Simulation summary

LiKS (space group P6_3/mmc); r2SCAN; volume 23 Å³/atom
Nb2CuSb3 (space group P-4m2), -0.75% uniaxial strain along [001]; r2SCAN; volume 20 Å³/atom
Mo3Nb5C4 (space group Cm); PET-MAD-S 1.6 (machine-learned potential); volume 13 Å³/atom
Sn2Nb (space group I4/mcm); PET-MAD-S 1.6 (machine-learned potential); volume 22 Å³/atom; vs experiment: Sn2Nb (Fddd): volume 22.19 Å³/atom (diffraction)
V2TiCN2 (space group Cm); SevenNet-l3i5 (machine-learned potential); volume 9 Å³/atom
SnTiCu2O6 (space group Pmm2); r²SCAN+D3(BJ) (remark: not the ground state); volume 12 Å³/atom
CuRhS2 (space group P-3m1); HSE06; volume 15 Å³/atom
W5Ta3 (space group I-4m2); BEEF-vdW; volume 17 Å³/atom